Computed values

compound, space group, system, theory, remark, result, observed
tetragonal Sr₂NiMoO₆, I4/m, "(100) face, 11.1 Å film", GGA-PBE, not the ground state, electron affinity 4.75 eV, -
cubic ZnCd₃Te₄, P4̄3m, "neutral H at an interstitial site, 32-atom cell, from the pure elements", r²SCAN+SOC, doubtful: it includes the strain energy of another functional's geometry, formation energy 2.46 eV, -
wurtzite SiGe, P6₃mc, -, HSE06@PBE, -, calculated band gap 1.00 eV, "Si0.5Ge0.5 (alloy, amorphous): optical gap 1.43 eV (film, hydrogenated a-Si,Ge:H, about 50 at.% Ge, magnetron sputtered, Tauc plot)"
trigonal HfZrTiN₃, P3m1, "neutral Ti antisite on the Zr site, 24-atom cell", GGA-PBEsol, -, density of states within about 0.4 eV of the Fermi level 0.356 states/eV per atom, -
monoclinic Pb₄S₂SeTe, P2/m, -, GGA-PBE, -, formation energy -0.50 eV per atom, -
InSb, -, "(110)-cut slab, about 14 Å thick, with P for the outermost Sb", DFT-LDA, -, calculated band gap 0.28 eV, -
cubic Ge₄Te₃S, Pm3̄m, -, MACE-MPA-0 (machine-learned potential), -, volume 25.5 Å³ per atom, -
alpha-LiGaO₂, -, "O-site N, 1 in 14", GGA-PBEsol, -, substitution energy 5.21 eV, -
monoclinic SnSi₃O₈, C2, -, revPBE+D3, -, calculated widest gap near the Fermi level 3.702 eV; calculated gap between filled and empty levels 3.702 eV, -
delafossite AgAlO₂, R3̄m, -, GGA-PBEsol, -, calculated band gap 1.52 eV, "optical gap 3.6 eV (powder, diffuse reflectance)"
Rh2Co3CuNi2, Fmm2, -, PET-OMat-S (machine-learned potential), -, formation energy 0.08 eV per atom, -
fcc Li, -, "(001) face, 17.2 Å film", GGA-PBEsol, -, work function 3.17 eV, Li (Im-3m): work function 2.9 eV
rhombohedral In₅P₂AsSb₂, R3m, "(112̄0) face, 4.4 Å film", MACE-MPA-0 (machine-learned potential), -, surface energy 0.35 J/m², -
orthorhombic KMg₃ZnAsO₃, Amm2, -, GGA-PBE, -, formation energy -1.53 eV per atom, -
vulcanite CuTe, Pmmn, "sheet, 2 layers", r²SCAN+D3(BJ), -, mean distance to the nearest neighbour 2.585 Å; height between the outermost atoms 10.88 Å; mean spacing of the layers 7.052 Å, -
Sr4As2O, I4/mmm, "(100) surface, 9.6 Å film", HSE06@PBE, -, calculated smallest direct gap 1.023 eV, -
monoclinic MgZnCd₄O₆, Cm, -, HSE06 hybrid DFT, doubtful: it includes the strain energy of another functional's geometry, energy of mixing from MgZn5O6 and MgCd5O6 in the Cm structure 4.786 meV/atom, -
hexagonal W₂SSe₃, P6̄m2, "Se-site Te (site 3 of 3), 1 in 18", GFN1-xTB (tight binding), doubtful: it relaxed to a cell whose proportions differ from the given one's by over 8%, calculated widest gap near the Fermi level 0.862 eV; calculated gap between filled and empty levels 0.862 eV, -
orthorhombic SnGeO₄, Cmmm, -, GGA-PBE, -, formation energy -1.58 eV per atom, -
orthorhombic SiC, Amm2, "neutral vacant C site (next to 2 C), under +3% of biaxial strain in the (001) plane (on the ordered crystal's own axes), 32-atom cell, Si-rich", PET-OMAD-S (machine-learned potential), -, formation energy 2.22 eV, -
ScCoSn, Fmmm, "(110) surface, 6.8 Å film", GGA-PBE, -, density of states within about 0.2 eV of the Fermi level 0.862 states/eV per atom, -
monoclinic Mn₂IrPt, C2/m, -, PET-OMat-S (machine-learned potential), not the ground state, lowest optical phonon at the zone centre (negative if imaginary) 66.86 cm⁻¹, -
tetragonal MgZnO₂, I4₁/amd, "(001) face, 4.3 Å film", rigid-ion Morse (force field), -, surface energy 1.05 J/m², -
monoclinic ZrO₂, -, "(010) face, 10.4 Å film", GGA-PBEsol, -, calculated band gap 2.09 eV, bulk ZrO2 (P21/c): band gap 5.5 eV
CoNiB2, Amm2, -, TPSS, "doubtful: the average over energy may be far from the value at the Fermi level itself, and can even change the other way", density of states within about 0.4 eV of the Fermi level 0.465 states/eV per atom, -
orthorhombic In₂GaP₂As, Imm2, "(010) face, 18.4 Å film", PET-OMAD-S (machine-learned potential), -, surface energy 0.71 J/m², -
orthorhombic TiWAl, Fmm2, -, PET-OMat-S (machine-learned potential), -, volume 16.1 Å³ per atom, -
ilmenite-type MgTiO₃, -, "(112̄0) face, 10.2 Å film", GGA-PBE, -, calculated smallest direct gap 2.899 eV, "bulk MgTiO3 (geikielite, R-3): band gap 3.7 eV"
orthorhombic Co₃Pd, Imm2, -, MACE-MPA-0 (machine-learned potential), -, lowest optical phonon at the zone centre (negative if imaginary) 100.2 cm⁻¹, -
trigonal CdAl₂HfO₆, P3̄m1, "(112̄0) face, 6.8 Å film", HSE06@PBE, -, ionization potential 6.74 eV, -
monoclinic TiAl₃, C2/m, -, r2SCAN meta-GGA, -, density of states within about 0.4 eV of the Fermi level 0.543 states/eV per atom, -
Ag2O, Cmme, under +1.6% of biaxial strain in the (110) plane, GGA-PBEsol, -, lattice constant a 6.430 Å; lattice constant b 6.758 Å; lattice constant c 4.779 Å, -